Simulation summary

At the r²SCAN level, ZnGa₂SeSTe₂ (space group P1) (-2% biaxial strain in the (100) plane) (remark: without LO-TO splitting) shows an ω$_{max}$(Γ) of 329 1/cm.

According to rVV10, monoclinic Sn$_{3}$S$_{4}$Se$_{2}$ (space group #12) (-3% uniaxial strain along [010]) (remark: without LO-TO splitting) has an ω$_{max}$(Γ) of 303 1/cm.

According to r²SCAN, PbGe (space group Imm2) (remark: without LO-TO splitting) has an ω$_{max}$(Γ) of 227 1/cm.

According to r2SCAN+D3(BJ), WMo2S5Te (space group P3m1) (+0.5% biaxial strain in the (0001) plane) (remark: without LO-TO splitting) has an ω$_{max}$(Γ) of 461 1/cm.

At the GGA-PBEsol level, monoclinic YSAt (space group #11) (on the lattice of BiSAt) (remark: without LO-TO splitting) shows an ω$_{max}$(Γ) of 275 1/cm.

According to GGA-PBEsol, orthorhombic SrSnSeTe (space group #25) (remark: without LO-TO splitting) has an ω$_{max}$(Γ) of 152 1/cm.

At the r²SCAN level, Cl₆K₂LaRb (space group R3, no. 146) (+4.5% uniaxial strain along [0001]) (remark: without LO-TO splitting) shows an ω$_{max}$(Γ) of 241 1/cm.

At the MACE-MPA-0 (machine-learned potential) level, hexagonal LaPd$_{2}$Ga (space group #194) (remark: without LO-TO splitting) shows an ω$_{max}$(Γ) of 174 1/cm.

At the GGA-PBEsol level, Sn2Ge2SSe3 (space group R3m) (+1.5% uniaxial strain along [11-20], other dimensions held) (remark: doubtful: it relaxed to a cell whose proportions differ from the given one's by over 8%; without LO-TO splitting) shows an ω$_{max}$(Γ) of 215 1/cm.

At the SevenNet-0 (machine-learned potential) level, orthorhombic Ag$_{3}$SeF$_{2}$ (space group #71) (remark: doubtful: it relaxed to a cell whose proportions differ from the given one's by over 8%; without LO-TO splitting) shows an ω$_{max}$(Γ) of 231 1/cm.

At the GGA-PBEsol level, monoclinic Sc$_{2}$InYN$_{4}$ (space group #10) (remark: without LO-TO splitting) shows an ω$_{max}$(Γ) of 611 1/cm.

According to r²SCAN, CuZn2GaTe4 (space group I-42m) (+1.6% biaxial strain in the (100) plane, other dimensions held) (remark: without LO-TO splitting) has an ω$_{max}$(Γ) of 192 1/cm.

According to HSE, tetragonal Ti$_{2}$NiAl$_{8}$ (space group #123) (remark: without LO-TO splitting) has an ω$_{max}$(Γ) of 377 1/cm.

According to MACE-MPA-0 (machine-learned potential), tetragonal WPtCd (space group #129) (-3% biaxial strain in the (001) plane) (remark: without LO-TO splitting) has an ω$_{max}$(Γ) of 181 1/cm.

According to HSE12s, cubic LiScCuAl (space group #216) (remark: without LO-TO splitting) has an ω$_{max}$(Γ) of 419 1/cm.

According to r²SCAN, Ga4SnSb2Te (space group I-42m) (at 4 GPa) (remark: without LO-TO splitting) has an ω$_{max}$(Γ) of 256 1/cm.

At the GGA-PBEsol level, MoCuAl (space group Fmmm) (remark: without LO-TO splitting) shows an ω$_{max}$(Γ) of 369 1/cm.

At the r²SCAN level, tetragonal Pd$_{7}$In (space group #139) (+3% uniaxial strain along [100]) (remark: without LO-TO splitting) shows an ω$_{max}$(Γ) of 209 1/cm.

According to LC-ωPBE, MgZn3S4 (space group C2/m) (remark: without LO-TO splitting) has an ω$_{max}$(Γ) of 332 1/cm.

According to HSE, rhombohedral Y$_{2}$CrN (space group #166) (+1.5% biaxial strain in the (0001) plane) (remark: without LO-TO splitting) has an ω$_{max}$(Γ) of 345 1/cm.

According to r²SCAN, Cs5AuCl4 (space group I4/mmm) (on the lattice of Cs5AuBr4) (remark: without LO-TO splitting) has an ω$_{max}$(Γ) of 120 1/cm.

At the HSE12 level, YInCO (space group R-3m) (remark: without LO-TO splitting) shows an ω$_{max}$(Γ) of 603 1/cm.

At the HSE03 level, tetragonal Rh$_{2}$AgIn (space group #123) (on the lattice of Rh2ZnIn) (remark: without LO-TO splitting) shows an ω$_{max}$(Γ) of 231 1/cm.

According to r²SCAN, trigonal Pb$_{3}$Hg$_{2}$ZnS$_{6}$ (space group #156) (remark: without LO-TO splitting) has an ω$_{max}$(Γ) of 304 1/cm.

At the r²SCAN level, monoclinic Na$_{2}$HgSiS$_{3}$Se (space group #8) (on the lattice of Ag2HgSiS3Se) (remark: doubtful: a control may not isolate what it is meant to, or may not be quite as described; without LO-TO splitting) shows an ω$_{max}$(Γ) of 547 1/cm.

According to PET-OMat-S (machine-learned potential), orthorhombic Sr$_{2}$Ru$_{2}$NiIrAs$_{4}$ (space group #21) (-2.4% biaxial strain in the (010) plane) (remark: without LO-TO splitting) has an ω$_{max}$(Γ) of 280 1/cm.

According to GGA-PBEsol, hexagonal Mg$_{2}$ZnO$_{3}$ (space group #187) (+1% biaxial strain in the (0001) plane) (remark: without LO-TO splitting) has an ω$_{max}$(Γ) of 594 1/cm.

In experiments on Cl4K2Pt (P4/mmm), the highest zone-centre phonon is 333 cm⁻¹ (powder, Raman). At the PET-OMAD-S (machine-learned potential) level, tetragonal Cl₄K₂Pt (space group P4/mmm, no. 123) (remark: without LO-TO splitting) shows an ω$_{max}$(Γ) of 334 1/cm.

At the HSE level, monoclinic Ti$_{2}$Pt$_{3}$ (space group #12) (remark: without LO-TO splitting) shows an ω$_{max}$(Γ) of 295 1/cm.

Experiment gives unstrained InTaO4 (P2/c) a highest zone-centre phonon of 829 cm⁻¹ (powder, Raman scattering). According to GGA-PBEsol, orthorhombic indium tantalate (InTaO$_{4}$) (space group #65) (-1% uniaxial strain along [100]) (remark: without LO-TO splitting) has an ω$_{max}$(Γ) of 810 1/cm.

According to HSE, monoclinic Ba$_{2}$N$_{2}$Br (space group #15) (remark: without LO-TO splitting) has an ω$_{max}$(Γ) of 1335 1/cm.

According to r²SCAN, L12 Mn$_{3}$Ge (space group #221) (remark: without LO-TO splitting) has an ω$_{max}$(Γ) of 263 1/cm.